| Formula | Space group | System | Functional | Remark | Result | observed |
|---|---|---|---|---|---|---|
| MoNbS2Se2 | P3m1 | - | GGA-PBE | - | mean density of states in a window of roughly ±0.2 eV centred on EF 0.469 states/eV per atom | - |
| Au₃Bi₃In₂Sn | P3m1 | - | revPBE | - | mean density of states in a window of roughly ±0.2 eV centred on EF 0.427 states/eV per atom | - |
| B2 VMn | - | +3.6% shear strain between [001] and [110] | GGA-PBEsol | - | calculated band-gap energy 0.0 eV | - |
| Nb4S5Se3 | P3m1 | - | r2SCAN+D3(BJ) | doubtful | mean density of states in a window of roughly ±0.4 eV centred on EF 0.673 states/eV per atom | - |
| SnO2 | - | sheet, +2% uniaxial strain in its plane, at right angles to a shortest lattice vector, other dimensions held | rigid-ion Morse (force field) | - | E(ε) − E(0) 5.673 meV atom⁻¹; σ2D (uniaxial, tensile positive) 2.933 N/m | - |
| alpha-germanium telluride | - | - | DFT-LDA | - | calculated band-gap energy 0.4 eV | optical gap 0.5 eV |
| layered LCO | R-3m | -1.5% biaxial strain in the (11-20) plane, other dimensions held | BLYP | without LO-TO splitting | top zone-centre optical mode 573 cm^-1 | unstrained LiCoO2 (rhombohedral layered, R-3m): highest zone-centre phonon 595 cm⁻¹ (Raman spectroscopy) |
| D022 NbPd₃ | I4/mmm | +0.8% biaxial strain in the (100) plane | vdW-DF-C09 | - | mean density of states in a window of roughly ±0.2 eV centred on EF 0.490 states/eV per atom; Fermi velocity averaged over the Fermi surface 4.523 10⁵ m/s | - |
| Ge₅Si | P-3m1 | -1% biaxial strain in the (0001) plane | r²SCAN | - | strain perpendicular to the (0001) plane 0.260 % | - |
| Zn2TeSe | P-4m2 | - | HSE06@PBE | - | calculated band-gap energy 1.7 eV | ZnSe0.5Te0.5 (alloy, F-43m): band gap 2.3 eV |
| monoclinic LaTaO4 | P21/c | +1% uniaxial strain along [010] | r²SCAN | doubtful | electron effective mass 0.97 m_0 | - |
| MoReSe₄ | - | 2D form | rev-vdW-DF2 | - | E_vac − EF 4.5 eV | - |
| germanium-IV | - | - | r²SCAN | - | mean density of states in a window of roughly ±0.2 eV centred on EF 0.113 states/eV per atom; energy relative to the lonsdaleite phase 145.0 meV atom⁻¹ | - |
| arsenic(III) sulfide (As₂S₃) | - | 2D form, on the lattice of As2Se3 | GGA-PBE | - | mean NN distance 2.361 angstrom; vertical distance between the top and bottom atoms 4.999 angstrom; avg. 1NN shell distance (S site) 2.483 angstrom | - |
| Cs₂PtCl₃I₃ | R3m | - | r²SCAN | - | calculated band-gap energy 1.4 eV | - |
| ordered GeS₀.₅Se₀.₅ | Pmc2₁ | +3% biaxial strain in the (001) plane | rev-vdW-DF2 | - | E(ε) − E(0) 10.46 meV atom⁻¹; average in-plane normal stress (+ tensile, − compressive) 2.410 GPa | - |
| HFeO₂ | P-1 | at 6 GPa | GGA-PBEsol | - | reciprocal of the direction-averaged inverse hole effective mass 1.119 m_0; max. atomic spin moment ms 3.565 μB | HFeO2 (α (goethite), Pnma) at ambient pressure: ordered moment 4 μB (for Fe) |
| Ge₃ZrSn₂O₉ | P-3m1 | - | GGA-PBE | without LO-TO splitting | top zone-centre optical mode 863 cm^-1 | - |
| YGa₃N₄ | Cmmm | on the lattice of YSc3N4 | GGA-PBE | - | frequency of the lowest Γ-point optical mode (negative values denote imaginary frequencies) -259.8 cm^-1 | - |
| NiCu₂Li | P4/mmm | on the lattice of NiCu2Zn | DFT-LDA | - | frequency of the lowest Γ-point optical mode (negative values denote imaginary frequencies) 161.9 cm^-1 | - |
| VTaO₄ | I4₁md | -2% biaxial strain in the (001) plane | PET-OMat-S (machine-learned potential) | - | volume 11 A^3/atom | - |
| Hf₂ZrCN₂ | P-3m1 | - | r²SCAN | - | mean density of states in a window of roughly ±0.2 eV centred on EF 0.260 states/eV per atom | - |
| hexagonal Ge2Sb2Te5 | P-3m1 | - | rev-vdW-DF2 | - | lattice parameter along the a axis 4.277 angstrom; cell length c 17.12 angstrom; mass density 6.286 g/cm3; mean NN distance 3.000 angstrom; smallest first-neighbour distance of germanium 2.985 angstrom; largest Ge–ligand distance in the first coordination shell 3.008 angstrom | a = 4.225, c = 17.239 Å (hexagonal), density 6.441 g/cm³ (trigonal, X-ray density) |
| Ge₃C | P-4m2 | - | GFN1-xTB (tight binding) | - | frequency of the lowest Γ-point optical mode (negative values denote imaginary frequencies) 78.18 cm^-1 | - |